Simulation summary

Task: estimate the HSE06 hybrid DFT result for Mg6SiO8 in Fm-3m.
Answer: magnetic moment 0.0 Bohr magnetons per atom

Q: What does r²SCAN+rVV10 give for ScZr3O in Pm-3m?
A: The mean atomic volume is 19 A^3/atom.

Q: What does HSE06 hybrid DFT give for CdAg₂GeS₄ in I4̄?
A: The calculated direct band gap is 1.97 eV.
Measurements on CdAg2GeS4 (Pna21) find a band gap of 2.32 eV (UV/vis/NIR diffuse reflectance).

Task: estimate the r2SCAN meta-GGA result for Y2Os in Pnma.
Answer: shear modulus 20 GPa and Young's modulus E 57 GPa

Q: What does r²SCAN+rVV10 give for Zn(C₄H₆N₂)(HPO₃) in P2₁2₁2₁?
A: The bulk modulus is 20 GPa.

Task: estimate the r2SCAN meta-GGA result for Y3Co2B2N3 in I4/mmm.
Answer: volumetric mass density 6.25 g/cm³, energy above the convex hull of competing phases -3 meV per atom, atomisation energy per atom 6.16 eV atom⁻¹ and electronic density of states at the Fermi level N(EF) 0.21 per eV per atom

Task: estimate the HSE06 hybrid DFT result for SnCa₃Si₂O₉ in P2₁/c.
Answer: calculated direct band gap 5.53 eV, calculated band gap with SOC 5.49 eV, volumetric mass density 3.78 g/cm³ and energy above the convex hull of competing phases -4 meV per atom

Q: What does optB86b-vdW give for 3R-Ta₂CS₂?
A: The mean atomic volume is 16 A^3/atom.

Q: What does r²SCAN+U give for Nb₈Co₈HgSr₁₅O₄₈(1 0 0) surface in I4̄ (no spin)?
A: The E_surf is 1.5 J/m².

Task: estimate the r2SCAN meta-GGA result for Ga₃In₂₈BiO₄₈ in P1̄.
Answer: magnetic moment 0.0 Bohr magnetons per atom

Q: What does HSE06 hybrid DFT give for AgAlP2Se6 in P312?
A: The calculated band gap Eg is 2.0 eV.
Measurements on AgAlP2Se6 (monoclinic) find a band gap of 2.42 eV.

Q: What does r2SCAN meta-GGA give for ordered GaTe₀.₂₅Se₀.₇₅ in Cm?
A: The bulk modulus is 20 GPa.

Q: What does r2SCAN meta-GGA give for the (114) surface of W5Si3 in I4/mcm?
A: The E_surf is 2.2 J/m².

Q: What does the study of adsorption in HSE06 (starting from r²SCAN's structures) give for the (101) surface of HfNiSi in Pnma?
A: The ΔE_H* (HSE06) is -1.05 eV, the ΔE_S* (HSE06) is -3.25 eV and the E_ads(H) − E_ads(S) (HSE06) is 2.20 eV.

Task: estimate the r2SCAN meta-GGA result for V₂Na₅N₅(1 0 0) surface in C2/m.
Answer: E_surf 0.7 J/m²

Task: estimate the r2SCAN meta-GGA result for Ir2MnGa in Fm-3m.
Answer: signed spin polarisation of the current (majority +, minority −) 0.00 %, minimum plasma frequency over all directions 4.51 eV, largest principal value of the plasma frequency tensor 4.51 eV, resistivity scaling figure of merit ρ0 × λ 12.8 10⁻¹⁶ Ω m², best-axis ρλ product 12.8 10⁻¹⁶ Ω m² and resistivity–mean free path product along the least favorable axis 12.8 10⁻¹⁶ Ω m²